Computed values

Ga2Al2As3Sb [#6]
functional: MACE-MPA-0 (machine-learned potential)
shear modulus (VRH average): 30.32 GPa
Young's modulus (Voigt–Reuss–Hill average): 78.54 GPa
Hill-averaged Poisson ratio: 0.295
empirical-model Hv: 4.578 GPa
polycrystalline longitudinal sound velocity: 4.811 km s⁻¹
transverse elastic wave velocity in the polycrystal: 2.593 km s⁻¹

L12 MgAg3 [#221]
functional: optB88-vdW
shear modulus (VRH average): 28.90 GPa
Young's modulus (Voigt–Reuss–Hill average): 77.80 GPa
elastic tensor component C11: 105.0 GPa
elastic tensor component C12: 73.72 GPa
elastic tensor component C44: 43.51 GPa

HgTe [F-43m]
functional: MACE-MPA-0 (machine-learned potential)
shear modulus (VRH average): 14.54 GPa
Young's modulus (Voigt–Reuss–Hill average): 38.70 GPa
elastic tensor component C11: 49.33 GPa
elastic tensor component C12: 32.47 GPa
elastic tensor component C44: 20.94 GPa
Hill-averaged Poisson ratio: 0.331
measured: shear modulus 14.7 GPa, Young's modulus 39.4 GPa (290 K, Hill average from single-crystal stiffnesses), C11 53.61 GPa (sphalerite, 300 K), C12 36.6 GPa (cubic), C44 21.1 GPa (zinc blende, 300 K), Poisson's ratio 0.344 (isotropic average of measured elastic constants)

HfNbN2 [#123], keeping the HfZrN2 lattice
functional: PET-OMat-S (machine-learned potential)
shear modulus (VRH average): 101.2 GPa
Young's modulus (Voigt–Reuss–Hill average): 263.6 GPa
elastic tensor component C11: 358.8 GPa
elastic tensor component C12: 200.0 GPa
elastic tensor component C13: 112.0 GPa
elastic tensor component C33: 439.4 GPa